Computed values

[r2SCAN+D4] triclinic C24H12B2N4S4 (space group No. 2), 0.5 GPa: volume = 11.8 Å³/atom [expt.: C24H12B2N4S4 (P-1) at ambient pressure: volume = 12.53 Å³/atom (173 K, diffraction)]
[HSE06+D3] monoclinic Cl4Hf2STe3 (space group No. 8): lattice constant a = 6.489 Å, lattice constant b = 12.42 Å, lattice constant c = 7.377 Å, density = 5.500 g/cm³, mean distance to the nearest neighbour = 2.527 Å, β of the conventional cell = 111.9 °
[LDA+SOC] tetragonal O (space group No. 136), 8 GPa: magnetic moment = 0.96 μB/atom
[PBEsol] MgCd2ZnTe4 (space group R3m), R3m order with 40% unlike pairs: volume = 32.4 Å³/atom
[PET-OMat-S (machine-learned potential)] cubic barium chromium selenide BaCrSe3 (space group No. 221) (remark: not the ground state): shear modulus (Hill average) = 9.72 GPa, Young's modulus (Hill average) = 27.33 GPa, elastic constant C11 = 61.93 GPa, elastic constant C12 = 41.82 GPa, elastic constant C44 = 9.50 GPa, Poisson's ratio (Hill average) = 0.406
[HSE06] monoclinic Ru4Rh2NiAl7 intermetallic (space group No. 12): density of states within about 0.4 eV of the Fermi level = 0.201 states/eV per atom
[mBEEF] tetragonal Pt3CuNiAl3 intermetallic (space group No. 107), (100) biaxial strain, ε = +2%: density of states within about 0.4 eV of the Fermi level = 0.441 states/eV per atom
[r2SCAN] tetragonal TiNbWRu3 intermetallic (space group No. 99): density of states within about 0.2 eV of the Fermi level = 0.861 states/eV per atom
[HSE06] tetragonal Fe3Pt12Al intermetallic (space group No. 123), (001) biaxial strain, ε = +0.75%: theoretical band gap = 0.00 eV
[PBEsol] tetragonal Ni9AuSn2 intermetallic (space group No. 123): magnetic moment = 0.13 μB/atom
[PBEsol] cubic PuRu intermetallic (space group No. 221), +1.6% strain applied along the [110] axis (remark: doubtful; without LO-TO splitting): highest zone-center phonon = 124 cm-1
[HSE06+BSE] rhombohedral mercury molybdenum fluoride HgMoF6 (space group No. 166): binding energy of the lowest direct exciton = 0.280 eV, energy of the lowest bright exciton = 0.471 eV
[HSE06+D3(BJ)] monoclinic ruthenium oxide RuO4 (space group No. 15): onset of strong absorption (10 per μm) = 3.674 eV, reflectance at 589 nm = 18.22 %, refractive index at 589 nm = 2.490, extinction coefficient at 589 nm = 0.000, refractive index at 193 nm = 2.797, extinction coefficient at 193 nm = 1.351
[HSE06] Ca2Nb2SnGe (space group Cmcm), +1% uniaxial strain along [010]: density of states within about 0.4 eV of the Fermi level = 0.519 states/eV per atom, energy relative to the unstrained cell = 0.573 meV/atom, uniaxial stress, positive in tension = 0.780 GPa
[LDA] TiOsFeAl (space group F-43m), +2.4% biaxial strain in the (001) plane: volume = 13.1 Å³/atom
[HSE06+BSE] tetragonal lutetium niobium oxide LuNbO4 (space group No. 141) (remark: doubtful): binding energy of the lowest direct exciton = 0.939 eV, energy of the lowest bright exciton = 4.987 eV